Computed values

| compound | symmetry | case | experimental value | functional | calculated band gap [eV] |
|---|---|---|---|---|---|
| orthorhombic CoCuSi2 | Pmc2_1 | - | - | WC | 0.00 |
| SnO | Pmn21 | sheet, 3 layers | SnO (P4/nmm): optical gap 4.2 eV (nanostructure, 1 layer, electron energy-loss onset) | LDA | 1.64 |
| monoclinic tungsten sulfoselenide | Cm | - | WSeS (P3m1): optical gap 1.84 eV (film, 1 layer, photoluminescence band centre) | LDA | 0.81 |
| cubic barium titanate | - | - | band gap 3.41 eV (thermal gap from high-temperature equilibrium conductivity (above 600 C), conductivity minimum vs PO2) | HSE | 3.26 |